CuPt (P4/mmm, No. 123) by DFT (r2SCAN) => ⟨vF⟩ 4.428 10⁵ m/s
marcasite-type RuSb2 (Pnnm, No. 58), biaxial ε∥ = +2%, (001) plane by DFT (r2SCAN) => E_strained − E_unstrained 16.48 meV per atom, mean biaxial stress (tension positive) 5.975 GPa
Li2AgSb (Cmcm), +2.4% biaxial strain in the (001) plane by DFT (LDA) => lowest optical phonon frequency at Γ (imaginary shown as negative) 19.00 cm-1
ZnSiN2 (R3m) by DFT (r2SCAN) => direction-averaged hole mass mh (harmonic mean) 0.684 m_0, GH 100.1 GPa, isotropic Young's modulus in the Voigt–Reuss–Hill (VRH) scheme 255.2 GPa, second-order elastic constant C11 353.6 GPa, second-order elastic constant C12 122.0 GPa
SrO2 (I4/mmm), on the lattice of BaO2 by DFT (LDA) => average high-frequency dielectric constant 3.278, static refractive index n(0) averaged over directions 1.810, extraordinary minus ordinary refractive index 0.086
wurtz-stannite Li2CdSnS4 by DFT (LDA) => electron effective mass m* 0.25 m_0
Sr2FeTaO6 (P4/mmm) by SevenNet-l3i5 (machine-learned potential) => volume per atom 13.1 Å³ per atom; vs experimental value: Sr2FeTaO6 (P21/c): volume = 12.57 Å³/atom (diffraction)
SnPtSe4 (P-3m1, No. 164) by WC (remark: doubtful: it includes the strain energy of another functional's geometry) => heat of formation -0.34 eV/atom